{"formula": "NbLi5O5", "sg": "C2/m", "xc": "r2SCAN meta-GGA", "conduction-band effective mass [m0]": 1.20}
{"formula": "CeScBr5", "sg": "P21/m", "xc": "r2SCAN+rVV10", "formation enthalpy [eV per atom]": -1.96}
{"formula": "SrNiP", "sg": "Cmce", "xc": "r2SCAN meta-GGA", "bulk elastic modulus [GPa]": 78}
{"formula": "Zn3(BO3)(PO4)", "sg": "P-6", "xc": "r2SCAN meta-GGA", "formation enthalpy [eV per atom]": -2.12}
{"formula": "SnBiSe2I", "sg": "P2_1/m", "xc": "r2SCAN+rVV10", "mean Bader charge on bismuth atoms [e]": 1.16, "mean Bader charge on tin atoms [e]": 0.92, "mean Bader charge on selenium atoms [e]": -0.81, "mean Bader charge on iodine atoms [e]": -0.46}
{"formula": "Ga3Sc5Y", "sg": "P6_3/mcm", "xc": "r2SCAN meta-GGA", "bulk elastic modulus [GPa]": 72}
{"formula": "CrCa2H6", "sg": "Fm-3m", "xc": "r2SCAN meta-GGA", "density of states at the Fermi energy [per eV per atom]": 0.24}
{"formula": "RhCrAs", "sg": "P-62m", "xc": "r2SCAN meta-GGA", "maximum local spin magnetic moment μ_spin within a sphere [μ_B]": 3.42, "experiment": "ordered moment = 2.21 μB (for Cr, 3.5 K, neutron powder diffraction)"}
{"formula": "AuMo4Nb5", "sg": "P4/mmm", "xc": "r2SCAN meta-GGA", "width of the hyperbolic region [eV]": 0.00, "interband ε2 averaged over 800–2500 nm": 60}
{"formula": "CrAgSe2", "sg": "P-3m1", "xc": "r2SCAN shifted to the HSE06 gap", "n(0)": 3.64, "optical permittivity ε_opt": 13.3, "real part of the complex refractive index at 589 nm": 3.77, "long-wavelength refractive-index anisotropy": 0.119, "birefringence (λ = 589 nm)": 0.059, "direct optical absorption onset E_onset at 1 μm⁻¹ [eV]": 1.01}
{"formula": "Rh3CaGe2", "sg": "P6/mmm", "xc": "r2SCAN meta-GGA", "CIELAB lightness L*": 84, "color coordinate a*": -2, "b* coordinate in CIELAB colour space": 15, "chroma (C*ab)": 15}
{"formula": "Rh6SrGe3Si", "sg": "P-6m2", "xc": "r2SCAN meta-GGA", "density of states at the Fermi energy [per eV per atom]": 0.39}
{"formula": "RuNi3Ca2As4", "sg": "P-4m2", "xc": "r2SCAN meta-GGA", "formation enthalpy [eV per atom]": -0.69}
{"formula": "KPb2IO6", "sg": "P21/c", "xc": "r2SCAN shifted to the HSE06 gap", "direct optical absorption onset E_onset at 1 μm⁻¹ [eV]": 4.42, "calculated absorption onset relative to the band gap [eV]": 0.16, "direct optical absorption onset E_onset at 10 μm⁻¹ [eV]": 4.46, "direct absorption coefficient at 589 nm [per μm]": 0.00, "ideal solar cell efficiency for a 0.5 μm thick absorber with direct absorption only [%]": 0.0}
{"formula": "CeThSe2", "sg": "I41/amd", "xc": "r2SCAN+rVV10", "net magnetic moment μ [μ_B/atom]": 0.00}
{"formula": "CrPt9Ga2", "sg": "P4/mmm", "xc": "r2SCAN meta-GGA", "density [g/cm^3]": 18.1}